DFT results

crystal, space group, system, theory, remark, result, experiment
IrSi3, P63mc, -, PBE0, -, atomic volume 15.2 A^3/atom, volume 13.57 Å³/atom (diffraction)
Cu3Au-type HfRh3, -, -, LDA, -, cell length a 3.864 angstrom, a = 3.912 Å (Cu3Au type)
Ba2BiFeS5, Pnma, -, LDA, -, cell length a 11.762 angstrom; cell length b 8.829 angstrom; unit-cell edge length c 8.311 angstrom, "a = 12.096, b = 8.893, c = 8.824 Å (orthorhombic Pnma, powder, 300 K, synchrotron XRPD Rietveld, on the paper's own axes)"
NaCl-type SbY, -, -, "r2SCAN+rVV10, Reuss's bound at 300 K", -, bulk elastic modulus 64 GPa, bulk modulus 66 GPa (NaCl type)
ClCrO, "Pmmn, orthorhombic", at the r2SCAN+U+rVV10 geometry, G0W0@r2SCAN, -, theoretical energy band gap 3.09 eV, band gap 3.2 eV
Au2Hf, "I4/mmm, tetragonal", -, r2SCAN+D4, -, magnetization M 0.06 μB/atom, -
CInTi2, "P6_3/mmc, hexagonal", -, rev-vdW-DF2, without LO-TO splitting, ω_max(Γ) 635 cm⁻¹, -
hexagonal P4O10, R3c, -, optB86b-vdW, -, E_form -1.99 eV per atom, "formation enthalpy -2984 kJ/mol (hexagonal, 298 K)"
AlB2-type B2Ti, "P6/mmm, hexagonal", -, "BEEF-vdW, with its ensemble's spread", -, E_form -1.06 eV per atom, formation enthalpy -1.04 eV/atom (298 K)
O3Sb2, "Fd-3m, cubic", -, r2SCAN, -, theoretical Eg (direct) 3.85 eV, "O3Sb2 (orthorhombic, Pccn): optical gap 3.3 eV"
rutile-type CoF2, -, -, PBE0, -, isotropic shear modulus 30.7 GPa; isotropic modulus of elasticity E 84.2 GPa; aggregate Poisson's ratio 0.371; elastic modulus C11 117 GPa; elastic modulus C12 107 GPa; elastic modulus C13 86.9 GPa, "shear modulus 37.71 GPa (rutile, 298 K, Hill average from single-crystal elastic constants, ultrasonic pulse), Poisson's ratio 0.347 (rutile, 298 K, Hill average from single-crystal elastic constants, ultrasonic pulse)"
FeLuO3 orthoferrite, -, -, PBE+U, -, atomic volume 11.3 A^3/atom, volume 10.94 Å³/atom (diffraction)